Computed values

With MACE-MPA-0 (machine-learned potential), we obtain for ZnS (space group P63mc) (at 5 GPa) a volume per atom of 19.0 Å³ per atom. In the lab, ZnS (10-layer polytype, P63mc) at ambient pressure shows a volume of 19.76 Å³/atom (diffraction). With r2SCAN+D3(BJ), we obtain for C₆H₁₈B₃Cl₆N₃Si₃ (space group #161) a volume per atom of 12.7 Å³ per atom. Measurements on it find a volume of 13.68 Å³/atom (diffraction). With DFT (PBEsol), we obtain for Ca₂Pb₂SbPAs₂ (space group #1) a volume per atom of 30.0 Å³ per atom. Calculations on AgGe₂Te₃ (space group #15) (-1% biaxial strain in the (010) plane) with CHGNet 0.3.0 (machine-learned potential) yield a volume per atom of 26.5 Å³ per atom. Calculations on YMn₃Ga₉ (space group #12) (+1.5% uniaxial strain along [001]) with PET-OMat-S (machine-learned potential) yield a volume per atom of 16.0 Å³ per atom. Calculations on Tl₂HfCl₄Br₂ (space group #12) with PET-OMat-S (machine-learned potential) yield a volume per atom of 33.4 Å³ per atom. Calculations on In4Ge4Te3S (space group Pm) with r2SCAN+D3(BJ) yield a volume per atom of 29.8 Å³ per atom. With hybrid DFT (HSE06), we obtain for ScAsTe (space group #129) a volume per atom of 22.0 Å³ per atom.